DFT results

GeSiO4 [Cmmm], +3% biaxial strain in the (001) plane / PBEsol / theoretical direct gap E_g,dir: 2.704 eV
w-aluminum nitride, at 6 GPa / PBEsol / theoretical direct gap E_g,dir: 4.193 eV; vs observed: AlN (wurtzite, P63mc) at ambient pressure: band gap 6.1 eV (single crystal, 1.7 K, optical reflectance plus estimated exciton binding energy)
Al₂Sn₂InScO₈ [Pm], at 3 GPa / rev-vdW-DF2 / theoretical direct gap E_g,dir: 1.480 eV
TiYRbO₄ [I4mm], on the lattice of RbLaTiO4 / BLYP / theoretical direct gap E_g,dir: 2.063 eV
In₄BrClI₂ [Cm], at 1.5 GPa / PBEsol / theoretical direct gap E_g,dir: 0.724 eV
Ge3Sn3N8 [P-6] / PBE / theoretical direct gap E_g,dir: 0.559 eV
BiTlCs₂Br₆ [Fm-3m], -1.5% biaxial strain in the (001) plane / PBE / theoretical direct gap E_g,dir: 1.567 eV
Ta₂ScYO₈ [P2], +1.5% biaxial strain in the (010) plane, other dimensions held / PBEsol / theoretical direct gap E_g,dir: 4.038 eV
WSSe, two-dimensional (2D) nanosheet, -0.5% biaxial strain in its plane / HSE06@PBE / theoretical direct gap E_g,dir: 2.259 eV
Al3InN4 [I4/mmm], +2.4% uniaxial strain along [001] / HSE06@PBE / theoretical direct gap E_g,dir: 4.734 eV
orthorhombic MgSiN2 [Pna21], +2.4% uniaxial strain along [010] / HSE03 / theoretical direct gap E_g,dir: 5.583 eV; vs observed: MgSiN2 (Pna21): smallest direct gap 6.35 eV (film, optical transmittance)
Al₂GaIn₃N₆ [Cm] / SCAN / theoretical direct gap E_g,dir: 1.110 eV
ScTaO4 [P-4m2], at 4.5 GPa / GW (G0W0@PBE) / theoretical direct gap E_g,dir: 4.440 eV
Al₂LuScO₆ [I-42m] / PBE / theoretical direct gap E_g,dir: 3.049 eV
NaLiGe₂Ta₂O₁₀ [C2] / HSE06@PBE / theoretical direct gap E_g,dir: 5.311 eV
α-LiFeO2-type lithium indium oxide, +1.2% biaxial strain in the (100) plane / LDA / theoretical direct gap E_g,dir: 2.494 eV